Calculated properties

InN (F-43m), +3% biaxial strain in the (111) plane, other dimensions held | PET-MAD-S 1.6 (machine-learned potential) (remark: without LO-TO splitting) | top zone-centre optical mode 427 cm^-1 [expt.: InN (F-43m): highest zone-centre phonon 457 cm⁻¹ (film, Raman scattering)]
N1 Ti1, +2% [001] uniaxial strain, lateral dimensions fixed | PW91 (remark: without LO-TO splitting) | top zone-centre optical mode 501 cm^-1
tetragonal Ca1 F4 Mn1 (I4/mcm, No. 140), -2.4% equibiaxial strain in (001) | DFT-PBE (remark: without LO-TO splitting) | top zone-centre optical mode 428 cm^-1
InGa3Al3N7 (Cm) | PET-OMAD-S (machine-learned potential) (remark: without LO-TO splitting) | top zone-centre optical mode 746 cm^-1
orthorhombic Co1 Mn1 Ni6 (Pmm2, No. 25) | MACE-MPA-0 (machine-learned potential) (remark: without LO-TO splitting) | top zone-centre optical mode 270 cm^-1
Sr2AgO6I (Fm-3m) | MACE-MPA-0 (machine-learned potential) (remark: without LO-TO splitting) | top zone-centre optical mode 628 cm^-1
tetragonal ordered Mo0.5W0.5O3 (P4/mmm, No. 123), ε_biax = +1.5% in the (001) plane, all other strains zero | DFT-r2SCAN (remark: without LO-TO splitting) | top zone-centre optical mode 937 cm^-1
Ca2AuInO4 (P4/mmm) | MACE-MPA-0 (machine-learned potential) (remark: without LO-TO splitting) | top zone-centre optical mode 529 cm^-1
monoclinic As1 Nb5 P5 Ta1 (Cm, No. 8) | PET-MAD-S 1.6 (machine-learned potential) (remark: without LO-TO splitting) | top zone-centre optical mode 385 cm^-1
S2 W1, freestanding sheet | DFT-PBEsol (remark: without LO-TO splitting) | top zone-centre optical mode 438 cm^-1
cubic Ni2 Os1 Si1 (Fm-3m, No. 225), constrained to the MnNi2Si lattice | SevenNet-l3i5 (machine-learned potential) (remark: without LO-TO splitting) | top zone-centre optical mode 197 cm^-1
trigonal C1 Mo1 N3 Ta1 Ti2 (P3m1, No. 156) | SevenNet-l3i5 (machine-learned potential) (remark: without LO-TO splitting) | top zone-centre optical mode 617 cm^-1
L12 Pt3Sn (Pm-3m), -0.75% biaxial strain in the (110) plane | DFT-PBEsol (remark: without LO-TO splitting) | top zone-centre optical mode 180 cm^-1
TiW (Cmmm) | PET-MAD-S 1.6 (machine-learned potential) (remark: without LO-TO splitting) | top zone-centre optical mode 226 cm^-1
tetragonal ordered ZnS0.5Se0.5 (P-4m2, No. 115), ε_[100] = -1%, uniaxial | SevenNet-l3i5 (machine-learned potential) (remark: without LO-TO splitting) | top zone-centre optical mode 269 cm^-1
orthorhombic ordered Sn0.5Ge0.5Se0.5Te0.5 (Pmm2, No. 25) | PET-MAD-S 1.6 (machine-learned potential) (remark: without LO-TO splitting) | top zone-centre optical mode 170 cm^-1
MgGeN2 (P3m1) | SevenNet-l3i5 (machine-learned potential) (remark: without LO-TO splitting) | top zone-centre optical mode 778 cm^-1
tetragonal Ba2 Te4 Zr1 (I4/mmm, No. 139) | PET-OMat-S (machine-learned potential) (remark: without LO-TO splitting) | top zone-centre optical mode 181 cm^-1
cubic N8 Sn1 Zr5 (F-43m, No. 216) | PET-OMat-S (machine-learned potential) (remark: without LO-TO splitting) | top zone-centre optical mode 737 cm^-1
cubic Ba3 Cd1 F8 (Pm-3m, No. 221) | PBE+D3 (remark: without LO-TO splitting) | top zone-centre optical mode 338 cm^-1
trigonal Se2 Zr1 (P-3m1, No. 164) | DFT (LDA) (remark: without LO-TO splitting) | top zone-centre optical mode 250 cm^-1
rhombohedral Cl2 Li5 N1 (R-3m, No. 166), at 3 GPa | PET-MAD-S 1.6+D3(BJ) (machine-learned potential) (remark: without LO-TO splitting) | top zone-centre optical mode 751 cm^-1
trigonal ordered In0.5Al0.5P0.5As0.5 (P3m1, No. 156), -2.4% equibiaxial strain in (0001) | revPBE+D3(BJ) (remark: without LO-TO splitting) | top zone-centre optical mode 426 cm^-1
rock-salt NdTe | DFT-PBE (remark: without LO-TO splitting) | top zone-centre optical mode 136 cm^-1
SnSi5 (P3m1) | PET-MAD-S 1.6 (machine-learned potential) (remark: without LO-TO splitting) | top zone-centre optical mode 494 cm^-1
orthorhombic O3 Pd1 Sr2 (Immm, No. 71), +1.5% equibiaxial strain in (100) | DFT-r2SCAN (remark: without LO-TO splitting) | top zone-centre optical mode 567 cm^-1
Cd1 Te1, ε_[001] = -1.6%, uniaxial | DFT-PBE (remark: without LO-TO splitting) | top zone-centre optical mode 133 cm^-1 [expt.: unstrained Cd1 Te1 (F-43m): highest zone-centre phonon 141 cm⁻¹ (Raman scattering)]
cubic K3Bi (Fm-3m, No. 225), ε_[110] = +2%, uniaxial | DFT (LDA) (remark: without LO-TO splitting) | top zone-centre optical mode 121 cm^-1
L12 Ni3Mn (Pm-3m) | MEAM (force field) (remark: without LO-TO splitting) | top zone-centre optical mode 318 cm^-1
rhombohedral As1 Ge1 Ru6 (R-3m, No. 166) | PET-OMat-S (machine-learned potential) (remark: without LO-TO splitting) | top zone-centre optical mode 293 cm^-1
SnSi3Ge4 (Pmm2), -1% biaxial strain in the (001) plane | DFT-PBE (remark: without LO-TO splitting) | top zone-centre optical mode 397 cm^-1
tetragonal Co4 Ni1 Sn10 (I4/mmm, No. 139) | SevenNet-l3i5 (machine-learned potential) (remark: without LO-TO splitting) | top zone-centre optical mode 143 cm^-1